First-principles data

According to SCAN, neutral Co_Si (next to 2 Co, 2 Ni and 6 Si) in CoNi3Si8 in Pmmm (24-atom supercell) has an average DOS within approximately ±0.4 eV of the Fermi level of 0.290 states/eV per atom, a near-EF spin polarization of -18.57 %, a M_tot per cell of 2.376 Bohr magnetons and a maximum site-projected spin moment of 1.878 Bohr magnetons. At the r²SCAN level, Hf_Ta (6-fold site) in N3Ta2V in P-6 (8.33% Hf doping) shows an average DOS within approximately ±0.4 eV of the Fermi level of 0.174 states/eV per atom. According to r²SCAN, AgO in P42/mmc (-0.8% biaxial strain in the (001) plane) (remark: doubtful: the average over energy may be far from the value at the Fermi level itself, and can even change the other way) has an average DOS within approximately ±0.4 eV of the Fermi level of 0.494 states/eV per atom. At the GGA-PBEsol level, PdPtSTe in Pmm2 (remark: doubtful) shows an average DOS within approximately ±0.4 eV of the Fermi level of 0.218 states/eV per atom. According to GGA-PBE, neutral C_i in CoNiSi4 in P4/mmm (24-atom supercell) has an average DOS within approximately ±0.4 eV of the Fermi level of 0.231 states/eV per atom. According to TPSS, I_S in NbSSe3W in P3m1 (1-in-4 replacement) has an average DOS within approximately ±0.4 eV of the Fermi level of 0.357 states/eV per atom. At the LDA level, neutral Vac_Se (site 2 of 3) in MoNbSe3Te in P3m1 (24-atom supercell) shows an average DOS within approximately ±0.4 eV of the Fermi level of 0.317 states/eV per atom. According to LDA, MoReS2Te2 in Imm2 has an average DOS within approximately ±0.4 eV of the Fermi level of 0.435 states/eV per atom. At the LDA level, AlAsGaN in R3m shows an average DOS within approximately ±0.4 eV of the Fermi level of 0.147 states/eV per atom. According to GGA-PBEsol, neutral C_i in B1 CTa (32-atom supercell) has an average DOS within approximately ±0.4 eV of the Fermi level of 0.292 states/eV per atom. At the WC level, fcc Ru shows an average DOS within approximately ±0.4 eV of the Fermi level of 1.131 states/eV per atom, an isotropically averaged Drude plasma energy of 10.36 eV and an orientation-averaged ρλ product of 3.562 10⁻¹⁶ Ω m². Experiment gives Ru (P63/mmc) a product of resistivity and mean free path of 5.06 10⁻¹⁶ Ω m² (film, by Fuchs' model, Fuchs-Sondheimer fit of resistivity against thickness). At the LDA level, Si8Ti3Zr in C222 shows an average DOS within approximately ±0.4 eV of the Fermi level of 0.357 states/eV per atom. According to GGA-PBE, neutral Te_Pt in PtSeTe in P3m1 (27-atom supercell) (remark: doubtful) has an average DOS within approximately ±0.4 eV of the Fermi level of 0.355 states/eV per atom. At the r²SCAN level, S_N (next to 3 Hf and 3 Zr) in CHfN2Zr2 in P3m1 (25% S doping) shows an average DOS within approximately ±0.4 eV of the Fermi level of 0.331 states/eV per atom. According to r²SCAN+rVV10, AlBNSb in R3m has an average DOS within approximately ±0.4 eV of the Fermi level of 0.127 states/eV per atom. According to PBE+D3(BJ), Br_Te (next to 1 Pt and 2 Ti) in PtSe2Te2Ti in Pm (1-in-8 replacement) has an average DOS within approximately ±0.4 eV of the Fermi level of 0.284 states/eV per atom. According to r²SCAN, neutral Vac_Pt in Al3CuPt in P3m1 ((0001)-oriented, in-plane biaxial strain of +2%, supercell size 45 atoms) (remark: doubtful) has an average DOS within approximately ±0.4 eV of the Fermi level of 0.207 states/eV per atom. At the rev-vdW-DF2 level, Ba substituting for Na (11-fold site) in Na5Cd2As3 in I4/mmm (20% Ba) shows an average DOS within approximately ±0.4 eV of the Fermi level of 0.266 states/eV per atom. At the r²SCAN level, Ge3Pt4SnY4 in P-43m shows an average DOS within approximately ±0.4 eV of the Fermi level of 0.872 states/eV per atom. At the r²SCAN level, a neutral Zr vacancy in D023 ZrAl3 in I4/mmm (32-atom cell) shows an average DOS within approximately ±0.4 eV of the Fermi level of 0.282 states/eV per atom. At the SCAN level, Ag substituting for Au in AuGaAl in I-4m2 (under +4.5% of biaxial strain in the (001) plane, 12.5% Ag) shows an average DOS within approximately ±0.4 eV of the Fermi level of 0.278 states/eV per atom. According to vdW-DF2, Na substituting for Sr in Sr2TiNbO6 in I4/m (1 in 6) has an average DOS within approximately ±0.4 eV of the Fermi level of 0.181 states/eV per atom. According to GGA-PBEsol, Sn4Ge3C in P-43m has an average DOS within approximately ±0.4 eV of the Fermi level of 0.164 states/eV per atom, a maximum zone-centre vibrational frequency of the computational cell of 450.1 1/cm and a mixing energy relative to SnGe and SnC in the F-43m structure of 145.7 meV/atom. According to GGA-PBEsol, Bi_Se in a sheet of PtS2Se2Sn (12.5% Bi doping) (remark: doubtful) has an average DOS within approximately ±0.4 eV of the Fermi level of 0.197 states/eV per atom.